Simulation summary

| Crystal | Space group | System | Method | Remark | Highest Γ-point phonon frequency [1/cm] | expt. |
|---|---|---|---|---|---|---|
| GaAlSb$_2$ | P3m1, #156 | uniaxially strained by +1.5% along [1$\bar{1}$00] | LDA | without LO-TO splitting | 319 | - |
| Cs$_2$SnClI$_5$ | I4mm, #107 | at 2 gigapascals | PET-OMat-S (machine-learned potential) | without LO-TO splitting | 247 | - |
| Fe$_3$CoPd$_4$Ni$_4$ | Pmm2, #25 | - | EAM (force field) | without LO-TO splitting | 262 | - |
| Zr$_2$NbSiO$_8$ | Cmmm, #65 | - | MACE-MPA-0 (machine-learned potential) | without LO-TO splitting | 735 | - |
| Hf$_2$Ta$_3$WC$_6$ | C2, #5 | - | SevenNet-l3i5 (machine-learned potential) | without LO-TO splitting | 659 | - |
| Sn$_3$STe$_2$ | P$\bar{3}$m1, #164 | uniaxially strained by +1% along [0001] | SevenNet-0 (machine-learned potential) | without LO-TO splitting | 185 | - |
| PbSe | - | freestanding sheet | PBEsol | without LO-TO splitting | 171 | - |
| Sc$_2$GaN$_3$ | P$\bar{3}$m1, #164 | - | PBE | without LO-TO splitting | 632 | - |
| SnSiO4 | Cmmm | -1.5% biaxial strain in the (100) plane | rigid-ion Morse (force field) | without LO-TO splitting | 965 | - |
| 2H-SiGe | - | uniaxial ε_[11$\bar{2}$0] = +2.4%, ε$_⊥$ = 0 | PET-OMAD-S (machine-learned potential) | without LO-TO splitting | 390 | Si0.5Ge0.5 (diamond-type random alloy, Fd-3m): highest zone-centre phonon 490 cm⁻¹ (film, 300 K, Raman scattering) |
| In$_2$PAs | R3m, #160 | - | PET-OMat-S (machine-learned potential) | without LO-TO splitting | 288 | - |
| RuNiAl$_2$ | P4/mmm, #123 | uniaxially strained by -0.8% along [001] | PET-OMat-S (machine-learned potential) | without LO-TO splitting | 390 | - |
| Zn$_2$GeSiN$_4$ | Pc, #7 | - | PET-MAD-S 1.6 (machine-learned potential) | without LO-TO splitting | 861 | - |
| Na2MoO4 | Fd-3m | +1% biaxial strain in the (001) plane | PBEsol | without LO-TO splitting | 892 | unstrained Na2MoO4 (cubic spinel, Fd-3m): highest zone-centre phonon 888 cm⁻¹ (powder, 300 K, Raman spectroscopy) |
| Pb$_2$SeTe | R3m, #160 | in the unit cell of Hg$_2$SeTe | SevenNet-l3i5 (machine-learned potential) | without LO-TO splitting | 133 | - |
| Ni3Ag3Sn2 | Pm | - | PET-OMat-S (machine-learned potential) | without LO-TO splitting | 226 | - |